Task: estimate the DFT-PBEsol result for Li<sub>2</sub>MgAl<sub>3</sub> (I4<sub>1</sub>/amd).
Answer: ΔH<sub>f</sub> -0.1 eV per atom

Q: What does DFT-r2SCAN give for BaCu<sub>3</sub>TeS<sub>2</sub> (Ama2)?
A: The net magnetic moment μ is 0.0 μB per atom.

Task: estimate the DFT-r2SCAN result for KNO<sub>2</sub>F(NO<sub>3</sub>) (Amm2) (element: O).
Answer: mean O 1s core-level shift due to screening 3.10 eV

Task: estimate the DFT-r2SCAN result for AgScS<sub>2</sub> (Fd-3m).
Answer: atomic volume 19 Å³/atom

Task: estimate the r2SCAN+rVV10 result for Cs3SbO4 (Pnma).
Answer: net magnetic moment μ 0.0 μB per atom

Task: estimate the r2SCAN+rVV10 result for Bi2GeTe4 (R-3m) (remark: without LO-TO splitting).
Answer: highest Γ-point phonon frequency 153 1/cm
Experiment gives Bi2GeTe4 (R-3m) a highest zone-centre phonon of 152 cm⁻¹ (single crystal, 300 K, Raman scattering).

Q: What does DFT-r2SCAN give for KAgCl<sub>2</sub> (R-3m)?
A: The ε<sub>inf</sub> is 3.05, the lowest optic-mode frequency ω<sub>opt</sub>,min is 72 1/cm, the highest Γ-point phonon frequency including LO–TO splitting is 212 1/cm and the frequency of Ag vibrating in phase with its periodic images is 65 1/cm.

Q: What does DFT-r2SCAN give for La<sub>4</sub>O<sub>5</sub>F<sub>2</sub> (R-3m)?
A: The frequency of the highest optical mode at q = 0 neglecting LO–TO splitting is 521 1/cm, the frequency of the most intense Raman mode in the 120–400 cm⁻¹ range is 381 1/cm, the Raman efficiency of the most intense line between 120 and 400 cm⁻¹ is 235.2 10⁻⁹ per cm and steradian, the combined scattering efficiency of all Raman peaks from 120 to 400 cm⁻¹ (longitudinal optical phonons omitted) is 377.6 10⁻⁹ per cm and steradian and the integrated intensity of the strongest Raman peak between 120 and 400 cm⁻¹ relative to the whole spectrum is 51 %.

Q: What does DFT-r2SCAN give for Na3PaTe4 (I-43m)?
A: The ε<sub>inf</sub> is 11.35.

Task: estimate the DFT-PBEsol result for ScAlC (Cmcm).
Answer: electrical resistivity at 300 K 17 μΩ cm

Task: estimate the Boltzmann equation in r2SCAN result for orthorhombic perovskite ErRhO<sub>3</sub> (temperature: 300).
Answer: average κ<sub>L</sub> (r2SCAN, 300 K) 3.09 W m-1 K-1, lowest directional κ<sub>L</sub> at 300 K (r2SCAN, phonon BTE) 2.63 W m-1 K-1, lattice thermal conductivity anisotropy ratio κ<sub>max</sub>/κ<sub>min</sub> at 300 K (BTE, r2SCAN) 1.29, mode-averaged phonon linewidth normalized by frequency at 300 K with the r2SCAN meta-GGA 3.8 % and proportion of κ<sub>L</sub> due to wave-like phonon tunnelling at 300 K (Boltzmann equation, r2SCAN) 15 %

Q: What does DFT-r2SCAN give for KCuH<sub>2</sub> (C2/c)?
A: The ΔH<sub>f</sub> is -0.2 eV per atom.

Task: estimate the DFT-HSE06 result for spinel CdAl<sub>2</sub>O<sub>4</sub>.
Answer: calculated E<sub>g</sub> 4.5 eV

Task: estimate the DFT (LDA) result for Na<sub>2</sub>PdPt (Fm-3m).
Answer: ΔH<sub>f</sub> 0.2 eV per atom

Task: estimate the r2SCAN+rVV10 result for Rb<sub>2</sub>MoSe<sub>4</sub> (P2<sub>1</sub>/m).
Answer: decomposition energy ΔE<sub>d</sub> (compound minus competing phases) 7 meV atom⁻¹

Task: estimate the optB86b-vdW result for SnSiP (P-3m1).
Answer: calculated E<sub>g</sub> 0.0 eV